Q: What does PET-OMat-S (machine-learned potential) give for a Cd_Hg⁰ center (site 1 of 2) in Cd₂Hg₂ZnS₅ (Cm) (50-atom supercell, elemental reference states)?
A: The defect formation energy is -1.1 eV.

Q: What does DFT (r2SCAN) give for a Ca_Mg center in MgP₂ (P4₃2₁2) (substituted fraction x = 1/16)?
A: The unit cell dimension a is 5.324 Å, the lattice parameter c is 19.70 Å, the ⟨d⟩ from the doped site to its 4 NNs is 2.784 Å and the ΔV_atom/V_atom is 0.850 %.

Q: What does r2SCAN+rVV10 give for a Pb_Li center in Li₄Ca₂MgSi₂N₆ (C2/m) (substituted fraction x = 1/12) (remark: doubtful)?
A: The calculated largest gap near EF is 0.913 eV.

Q: What does evGW0@r2SCAN give for Ag substituting for Cu in chalcopyrite CuGaTe2 (I-42d) (10% Ag)?
A: The calculated largest gap near EF is 1.036 eV and the calculated highest occupied to lowest unoccupied eigenvalue gap is 1.036 eV.
In the lab, undoped CuGaTe2 (I-42d) shows a band gap of 1.2 eV.

Task: estimate the SCAN+rVV10 result for a Sc_Zn center in chalcopyrite zinc tin arsenide (25% Sc doping) (remark: doubtful: the cell isn't fully relaxed).
Answer: calculated largest gap near EF 0.311 eV and calculated highest occupied to lowest unoccupied eigenvalue gap 0.000 eV
When undoped ZnSnAs2 (I-42d) is measured, the band gap is 0.7 eV.

Q: What does DFT (r2SCAN) give for CuAuLi₈ (I4₁/a)?
A: The mean atomic volume is 16 Å3/atom.

Task: estimate the BEEF-vdW result for V₂ZnN (P6₃/mmc).
Answer: density of electronic states g(E) within roughly 0.2 eV on either side of the Fermi level 0.704 states/eV per atom

Task: estimate the EAM (force field) result for Ta8W (I4/mmm).
Answer: K0 202 GPa

Task: estimate the MACE-MPA-0 (machine-learned potential) result for Ni substituting for Ir in Y5Ir3 (P63/mcm) (1 in 12).
Answer: substitution energy E_sub 1.2 eV

Q: What does EAM (force field) give for Pd₃Au₃Cu₂ (Immm)?
A: The mean atomic volume is 15 Å3/atom.

Task: estimate the DFT (PBEsol) result for a Co_Ni⁰ center in L10 CoNi (P4/mmm) (32 atoms per supercell).
Answer: density of electronic states g(E) within roughly 0.4 eV on either side of the Fermi level 1.149 states/eV per atom, spin polarization ratio near the Fermi energy -68.33 %, net magnetic moment of the simulation cell (spin only) 38.22 μ_B and maximum site-projected spin moment 1.679 μ_B

Task: estimate the BEEF-vdW result for a B-on-Zn substitution in monoclinic CdZn2Te3 (Cm, monoclinic) (1 in 10).
Answer: calculated largest gap near EF 0.799 eV and calculated highest occupied to lowest unoccupied eigenvalue gap 0.000 eV

Task: estimate the DFT (PBEsol) result for a neutral O vacancy (site 3 of 3) in BiSeO3Cl (P212121) (24-atom cell, from the pure elements).
Answer: defect formation energy 2.4 eV

Task: estimate the r2SCAN+D3(BJ)-ATM result for a V_O⁰ center in Ba₄Cu₃O₆Se (Im3̄m) (28-atom supercell, elemental reference states).
Answer: defect formation energy 2.9 eV

Q: What does hybrid DFT (HSE06) give for Cs₂IrCl₄Br₂ (I4/mmm)?
A: The maximum site-projected spin moment is 0.692 μ_B.

Task: estimate the GW (G0W0 from r2SCAN) result for KCl₂ (P1̄).
Answer: calculated energy band gap 5.4 eV